Crystal, Symmetry, System, Method, Remark, Result, observed
NaHSe, I4mm, -, TM, -, CBM effective mass 0.31 mₑ, -
B4P3Sb, No. 38, +1.5% uniaxial strain along [001], DFT-r2SCAN, -, a-axis lattice constant 3.323 Å; b-axis length 6.665 Å; c lattice constant 9.612 Å; mass per unit volume 4.024 g cm⁻³; nearest-neighbor distance averaged over all atoms 1.997 Å; shortest Sb–neighbor distance in the first coordination shell 2.157 Å, -
SrAl2, P4/nmm, -, DFT-r2SCAN, doubtful: two programs disagree under PBEsol, intraband plasma frequency ω_p (E ∥ c) 0.776 eV; c-axis resistivity–mean free path product 155.4 10⁻¹⁶ Ω m², -
Sr2Fe2OS2Cl2, I4/mmm, -2% uniaxial strain along [001], v2-sregTM, -, average DOS within approximately ±0.2 eV of the Fermi level 0.476 states/eV per atom; spin polarisation of the electronic states near the Fermi level -14.70 %; largest local magnetic moment (spin contribution) 3.462 μ_B, -
intermetallic Nb3Mo2Co, No. 123, -, DFT-r2SCAN, without LO-TO splitting, highest optical phonon frequency at Γ 253 cm-1, -
CrC, Fm-3m, +0.8% biaxial strain in the (110) plane, PET-OMat-S (machine-learned potential), without LO-TO splitting, highest optical phonon frequency at Γ 414 cm-1, -
Zn2Al3InO8, R-3m, -, DFT-HSE06, -, calculated electronic band gap 4.59 eV, -
ordered Al1.5Ga0.5S2Te, No. 8, -, DFT-PBEsol, -, ε(0) 8.8, -
Pb4CGe3, No. 38, -, DFT-PBEsol, -, lowest optical phonon frequency at Γ (imaginary shown as negative) 21.41 cm-1, -
intermetallic ZrIr2Ga, No. 139, -, MACE-MPA-0 (machine-learned potential), -, bulk modulus 220 GPa, -
intermetallic ScPt2Zn, No. 139, -2.25% uniaxial strain along [100], r2SCAN+SOC, -, average DOS within approximately ±0.2 eV of the Fermi level 0.301 states/eV per atom; Fermi-surface average of v_F 7.095 10⁵ m/s; energy relative to the unstrained structure 3.277 meV per atom; uniaxial stress σ (positive in tension) -2.736 GPa, -
Ge4Se2STe, Cmmm, -, DFT-PBEsol, -, volume 21.9 A^3/atom, -
ordered In0.75Ga0.25P, No. 215, -, DD-RSH-CAM, -, calculated electronic band gap 1.54 eV, "In0.75Ga0.25P (P63mc): band gap = 1.6 eV (nanostructure, 10 K, photoluminescence assigned to band-to-band emission)"
indium aluminum arsenide In2AlAs3, No. 8, -, optPBE-vdW, -, volume 23.6 A^3/atom, -
sodium lanthanum oxide (NaLaO2), No. 160, -, PET-MAD-S 1.6 (machine-learned potential), -, volume 17.3 A^3/atom, -
rhombohedral barium titanate, No. 160, -, DFT-HSE06, -, calculated electronic band gap 3.80 eV, BaTiO3 (P4mm): band gap = 3.3 eV (n-type)
strontium arsenide (Sr3As2), No. 164, -, DFT (LDA), -, C13 31.00 GPa; C33 43.65 GPa; C44 29.36 GPa; Poisson's ratio (Voigt–Reuss–Hill average) 0.292; longitudinal sound speed in the polycrystalline material 3.872 km/s; shear sound speed (polycrystalline) 2.098 km/s, -
nitrogen dioxide (NO2), No. 204, at 1 GPa, HSE06+D3, without LO-TO splitting, highest optical phonon frequency at Γ 1941 cm-1, NO2 (Im-3) at ambient pressure: highest zone-centre phonon = 1724 cm⁻¹ (Raman)
PbCdSn2S4, P2/m, -, DFT-r2SCAN, -, lowest optical phonon frequency at Γ (imaginary shown as negative) -42.54 cm-1, -
NbV3C2N2, No. 25, -, DFT (LDA), doubtful: it includes the strain energy of another functional's geometry, heat of formation -0.94 eV atom⁻¹, -
La2Ni2O3N, Fmmm, -, DFT-r2SCAN, -, mass per unit volume 7.240 g cm⁻³; nearest-neighbor distance averaged over all atoms 2.102 Å; a-axis lattice constant 6.860 Å; b-axis length 7.797 Å; c lattice constant 7.841 Å; average bond length from O to its 2 closest atoms 1.973 Å, -
AgSrPO4, No. 63, -, DFT-PBEsol, -, CBM effective mass 0.42 mₑ, -
Ba3Na3AsSb2, No. 189, -, DFT-PBEsol, -, elastic-constant Debye temperature T_D 216.1 K, -
Li2BaSnTe2Se2, Fmm2, -, N12-SX, -, calculated electronic band gap 1.83 eV, -
MgBaPH, No. 186, "-3% biaxial strain in the (0001) plane, other dimensions held", PET-OMAD-S+D3(BJ) (machine-learned potential), -, lowest optical phonon frequency at Γ (imaginary shown as negative) 77.60 cm-1, -
Sn2Cd3SeTe4, No. 107, on the lattice of Pb3Sn2SeTe4, DFT-PBEsol, "doubtful: a control may not isolate what it is meant to, or may not be quite as described", average DOS within approximately ±0.2 eV of the Fermi level 0.293 states/eV per atom, -
cadmium silicide Cd2Si, No. 225, -, DFT-PBEsol, -, C44 18.54 GPa; Poisson's ratio (Voigt–Reuss–Hill average) 0.373; longitudinal sound speed in the polycrystalline material 3.642 km/s; shear sound speed (polycrystalline) 1.637 km/s; elastic-constant Debye temperature T_D 197.8 K, -
iridium telluride Ir2Te, No. 194, -, DFT-PBEsol, -, average DOS within approximately ±0.2 eV of the Fermi level 0.979 states/eV per atom; modulus of rigidity (Hill average) 61.71 GPa; Young's modulus (Voigt–Reuss–Hill average) 168.4 GPa; C11 283.1 GPa; C12 179.8 GPa; C13 165.4 GPa, -
intermetallic MgTi2Zr, No. 99, -, WC, doubtful, Fermi-surface average of v_F 2.203 10⁵ m/s, -
Ti4GaC2P, P-6m2, -, PET-OMat-S (machine-learned potential), -, bulk modulus 149 GPa, -
ordered AlP0.25As0.75, No. 38, at 6 GPa, DFT-HSE06, -, calculated minimum vertical band gap 1.976 eV, -
Zr4Bi3AsSe4, Cm, -, OFR2, doubtful: it includes the strain energy of another functional's geometry, heat of formation -0.94 eV atom⁻¹, -